First-principles data

According to PBE+U, Gd3In2As4 [Pnnm] has a highest spin magnetic moment among all atomic sites of 6.910 μB. At the DFT (r2SCAN) level, orthorhombic Bi₂Co₂Al₂O₉ [Pbam] shows a highest spin magnetic moment among all atomic sites of 0.000 μB. At the DFT (r2SCAN) level, tetragonal NaCo₂BiO₄ [P4/nmm] shows a highest spin magnetic moment among all atomic sites of 2.560 μB. According to PBE+U, trigonal Eu₄Ta₂O₉ [P3̄m1] has a highest spin magnetic moment among all atomic sites of 6.740 μB. At the WC level, a sheet of MnBi2Te4 (+1.5% biaxial strain in its plane) shows a highest spin magnetic moment among all atomic sites of 4.298 μB. According to MS2, a sheet of CuF2 (on the lattice of AgF2) has a highest spin magnetic moment among all atomic sites of 0.777 μB. According to DFT (r2SCAN), orthorhombic PbCr₂O₄ [Ama2] has a highest spin magnetic moment among all atomic sites of 2.910 μB. At the HSEsol level, hexagonal MnTe [P6₃/mmc] (uniaxially strained by +2% along [112̄0]) (remark: not the ground state) shows a highest spin magnetic moment among all atomic sites of 4.268 μB. When MnTe (P63/mmc) is measured, the ordered moment is 4.62 μB (for Mn, at 2 K, by neutron diffraction, on a single crystal). According to DFT (PBEsol), Ba2LaRuO6 [R-3] (at 2.5 GPa) has a highest spin magnetic moment among all atomic sites of 1.879 μB. As measured, Ba2LaRuO6 (P-1) at ambient pressure has an ordered moment of 1.96 μB (powder, for Ru, neutron diffraction). According to PBE+U, monoclinic PdCrO₃ [C2/c] has a highest spin magnetic moment among all atomic sites of 2.970 μB. At the PBEsol+U level, 2H-BaMnO₃ [P6₃/mmc] (+2% equibiaxial strain in (101̄0)) (remark: not the ground state) shows a highest spin magnetic moment among all atomic sites of 2.986 μB. As measured, unstrained BaMnO3 (P63/mmc) has an ordered moment of 1.31 μB (for Mn, 1.7 K, neutron powder diffraction). At the DFT (PBE) level, grattarolaite (Fe3PO7) [R3m] (-2.25% biaxial strain in the (0001) plane) (remark: not the ground state) shows a highest spin magnetic moment among all atomic sites of 3.956 μB. Measurements on unstrained Fe3PO7 (rhombohedral, non-centrosymmetric, R3m) find an ordered moment of 4.3 μB (powder, for Fe). According to PBE+U, hexagonal Ba₃CaV₂O₉ [P6₃/mmc] has a highest spin magnetic moment among all atomic sites of 0.000 μB. According to r²SCAN+rVV10, hexagonal TiCrN₂ [P6̄m2] (P = 4 GPa) (remark: doubtful: differences from other cells or methods may come from unequal k-meshes, smearings or other settings) has a highest spin magnetic moment among all atomic sites of 1.414 μB. At the DFT (LDA) level, Mn3SSe2 [C2/m] (+4.5% biaxial strain in the (010) plane) shows a highest spin magnetic moment among all atomic sites of 3.965 μB. According to DFT (r2SCAN), CdCr2Se4 [Fd-3m] (on the lattice of CdCr2S4) has a highest spin magnetic moment among all atomic sites of 2.721 μB. At the DFT (PBE) level, ZrNbTi2O8 [C222] shows a highest spin magnetic moment among all atomic sites of 0.238 μB. At the PBEsol0 level, BaMnSb2 [I-4m2] (at 8 GPa) shows a highest spin magnetic moment among all atomic sites of 4.219 μB. Experiment gives BaMnSb2 (I4/mmm) an ordered moment of 3.95 μB (for Mn, at 4 K, by neutron diffraction, on a single crystal). At the DFT (PBE) level, monoclinic CaMnTe₂ [C2/m] (uniaxially strained by -0.75% along [010]) shows a highest spin magnetic moment among all atomic sites of 4.255 μB, an elastic strain energy of 0.316 meV atom⁻¹ and a uniaxial stress (tension positive) of -0.447 GPa. According to PBE+D2, a freestanding sheet of H₂MnO₂ (-1% in-plane biaxial strain) has a highest spin magnetic moment among all atomic sites of 4.146 μB. According to HSEsol, orthorhombic Zr₁₁VO₂₄ [Pmm2] (+2% equibiaxial strain in (001)) has a highest spin magnetic moment among all atomic sites of 0.778 μB. At the DFT (PBEsol) level, orthorhombic Ti₃VO₈ [Cmmm] (-1.2% equibiaxial strain in (001)) shows a highest spin magnetic moment among all atomic sites of 0.832 μB, an elastic strain energy of 3.868 meV atom⁻¹ and a direction-averaged in-plane stress σip (positive for tension) of -4.671 GPa. At the PBE+U level, rhombohedral PbNbVO₆ [R3] shows a highest spin magnetic moment among all atomic sites of 0.000 μB. At the PBE+U level, orthorhombic BiMn₂SbO₆ [Cmcm] shows a highest spin magnetic moment among all atomic sites of 4.580 μB. At the DFT (PBEsol) level, corundum-type Cr₂O₃ (+1% equibiaxial strain in (112̄0)) shows a highest spin magnetic moment among all atomic sites of 2.531 μB, an elastic strain energy of 1.835 meV atom⁻¹ and a direction-averaged in-plane stress σip (positive for tension) of 3.439 GPa. When unstrained Cr2O3 (R-3c) is measured, the ordered moment is 2.48 μB (for Cr, spherical neutron polarimetry). At the BLYP level, perovskite YCrO₃ (+3% equibiaxial strain in (001)) (remark: not the ground state) shows a highest spin magnetic moment among all atomic sites of 2.641 μB. Measurements on unstrained YCrO3 (orthorhombic perovskite, Pnma) find an ordered moment of 2.45 μB (for Cr, 12 K, neutron powder diffraction). At the DFT (PBEsol) level, rhombohedral Li₂FeMn₃O₈ [R3m] shows a highest spin magnetic moment among all atomic sites of 3.524 μB. At the optB86b-vdW level, orthorhombic HfVTi₂O₈ [Cmm2] (biaxially strained by +1% in the (100) plane, cell otherwise fixed) shows a highest spin magnetic moment among all atomic sites of 0.905 μB. At the DFT (PBE) level, hexagonal Li₂Co₁₂As₃P₄ [P6̄] shows a highest spin magnetic moment among all atomic sites of 0.750 μB. According to LAK, monoclinic CdMnSe₂ [C2/m] (+1% equibiaxial strain in (010)) has a highest spin magnetic moment among all atomic sites of 4.368 μB. According to DFT (r2SCAN), triclinic Li₄Mn₃O₆ [P1] has a highest spin magnetic moment among all atomic sites of 4.410 μB. According to DFT (PBE), orthorhombic NiCoF₂Cl₂ [Cmmm] has a highest spin magnetic moment among all atomic sites of 2.489 μB.